Task: estimate the PET-OMat-S (machine-learned potential) result for Si7 Sn1 (P4̄m2).
Answer: compression modulus 77 GPa

Q: What does PET-MAD-S 1.6+D3(BJ) (machine-learned potential) give for Hf2 Se6 Zr1 (P3̄1m) (at p = 3 GPa)?
A: The volume is 23.3 A^3/atom.

Q: What does DFT-r2SCAN give for Se1 Te2 Zn3 (P3m1) ((0001) plane strained biaxially by -2%)?
A: The CBM effective mass is 0.14 m0.

Q: What does DFT (LDA) give for Rb4NCl (C2/m) (-2.4% biaxial strain in the (001) plane) (remark: doubtful: it relaxed to a cell whose proportions differ from the given one's by over 8%)?
A: The volume is 38.3 A^3/atom.

Task: estimate the PET-MAD-S 1.6 (machine-learned potential) result for Ga1 In1 S2 Te1 (Imm2).
Answer: minimum optical phonon frequency ω_min at the Γ point (imaginary modes negative) 37.64 cm^-1

Q: What does PET-MAD-S 1.6 (machine-learned potential) give for Hf1 O2 (Pca2₁) ((001) plane strained biaxially by +2%)?
A: The strain-induced change in total energy is 12.32 meV/atom and the average of the two in-plane principal stresses (tension taken as positive) is 8.349 GPa.

Q: What does DFT-PBEsol give for MgAl2 (Fd-3m) (+0.75% biaxial strain in the (001) plane) (remark: without LO-TO splitting)?
A: The top zone-centre optical mode is 435 cm^-1.

Task: estimate the BLYP result for Ga3Al2Sb5 (R3m) (at 3 GPa).
Answer: volume 30.2 A^3/atom

Q: What does DFT-PBEsol give for N3 Sc2 Y1 (Immm) (+1% strain applied along the [100] axis)?
A: The minimum optical phonon frequency ω_min at the Γ point (imaginary modes negative) is 127.3 cm^-1.

Task: estimate the PBE+D3(BJ) result for Mo2S3Te (Imm2) (at 2 GPa).
Answer: hole conductivity effective mass (directional harmonic mean) 2.655 m0

Task: estimate the DFT-PBEsol result for Ba1 O6 Sr1 Ti2 (Amm2).
Answer: volumetric mass density 5.601 g/cc, average nearest-neighbor distance 2.096 angstrom, unit-cell edge length a 7.540 angstrom, b 3.069 angstrom, unit cell dimension c 10.68 angstrom and average Ti-site bond length (6 nearest neighbors) 1.994 angstrom

Q: What does PBE+D3(BJ) give for InSbS3 (C2/m) (remark: doubtful)?
A: The electronic DOS in a window of about ±0.2 eV centered on the Fermi energy is 0.174 states/eV per atom.

Q: What does MACE-MPA-0 (machine-learned potential) give for Ba3 O9 Sn2 Zr1 (P4/mmm) (remark: without LO-TO splitting)?
A: The top zone-centre optical mode is 657 cm^-1.

Task: estimate the PET-OMat-S (machine-learned potential) result for Pt1 W1 (P4/nmm) (remark: without LO-TO splitting).
Answer: top zone-centre optical mode 197 cm^-1

Task: estimate the PET-OMat-S (machine-learned potential) result for Bi2 Fe1 O6 Ru1 (R3) ((0001) plane strained biaxially by -2%).
Answer: strain-induced change in total energy 7.162 meV/atom and average of the two in-plane principal stresses (tension taken as positive) -4.323 GPa

As measured, Pd3Fe (Pm-3m) has a bulk modulus of 188 GPa (atomically ordered cubic (Cu3Au type), single crystal, high-pressure single-crystal neutron diffraction).
Task: estimate the DFT-r2SCAN result for L12 Pd3Fe (Pm-3m).
Answer: compression modulus 187 GPa

Q: What does revPBE give for FeCoF4 (Cmmm)?
A: The net magnetization is 0.23 μB/atom.

Task: estimate the DFT-PBEsol result for CdLiBi (P4/nmm).
Answer: compression modulus 41 GPa

Task: estimate the r²SCAN+D3(BJ)-ATM result for Cu1 I4 Na3 (R3̄m).
Answer: ΔH_f -1.26 eV per atom

Q: What does PBE+D3(BJ) give for Mo2 S1 Se2 Te1 (P3m1) ((0001) plane strained biaxially by -1.5%)?
A: The unit-cell edge length a is 3.249 angstrom, the unit cell dimension c is 12.86 angstrom, the volumetric mass density is 7.196 g/cc, the average nearest-neighbor distance is 2.512 angstrom, the shortest S–neighbor distance in the first coordination shell is 2.401 angstrom and the distance from S to its farthest first-shell neighbor is 2.401 angstrom.

As measured, GeO2 (P42/mnm) has a volume of 9.23 Å³/atom (diffraction).
Q: What does DFT (LDA) give for tetragonal GeO₂?
A: The volume is 9.2 A^3/atom.

Task: estimate the DFT-r2SCAN result for Ge1 Si1 W1 (Amm2) (+2% strain applied along the [010] axis).
Answer: strain-induced change in total energy 6.891 meV/atom and σ (uniaxial, tension positive) 7.883 GPa

In the lab, Bi2Se3 (R-3m) shows a band gap of 0.27 eV (tetradymite, 298 K).
Task: estimate the GW (G0W0 from PBEsol) result for rhombohedral Bi₂Se₃.
Answer: calculated bandgap energy 0.41 eV

Task: estimate the DFT (LDA) result for cubic InP (F4̄3m) ((001) plane strained biaxially by +2%).
Answer: minimum optical phonon frequency ω_min at the Γ point (imaginary modes negative) 297.8 cm^-1